First-principles data

- Li2GeTeO6 [R3, No. 146]: HSE computed smallest valence-to-conduction band gap at the same k-point 3.225 eV; vs measured: band gap 4.65 eV (powder, diffuse reflectance)
- BaSrHfTiO6 [P4/nmm, No. 129], -2.25% (001) biaxial strain, out-of-plane dimension fixed: GGA-PBEsol computed smallest valence-to-conduction band gap at the same k-point 1.861 eV
- RbCa4AsO3 [P-6m2, No. 187], uniaxial strain ∥ [0001]: +1.6%, transverse dimensions constant: r²SCAN computed smallest valence-to-conduction band gap at the same k-point 2.082 eV
- ordered In0.2Ga0.8N [R3m, No. 160]: r²SCAN computed smallest valence-to-conduction band gap at the same k-point 1.107 eV; vs measured: In0.2Ga0.8N (alloy, P63mc): band gap 2.66 eV (film, 45 nm, band-edge photoluminescence peak)
- Al2SbBr [Cm]: r²SCAN+D3(BJ)-ATM computed smallest valence-to-conduction band gap at the same k-point 0.524 eV
- Sc2Ge2Te5 [P-3m1, No. 164]: PBEsol0 computed smallest valence-to-conduction band gap at the same k-point 1.699 eV
- BiSbSeTe2, two-dimensional (2D) nanosheet, ε_biax = +1% in plane: HSEsol computed smallest valence-to-conduction band gap at the same k-point 1.356 eV
- Ge5SSeTe3 [Cm, No. 8], uniaxial strain ∥ [010]: +3%: LDA computed smallest valence-to-conduction band gap at the same k-point 0.567 eV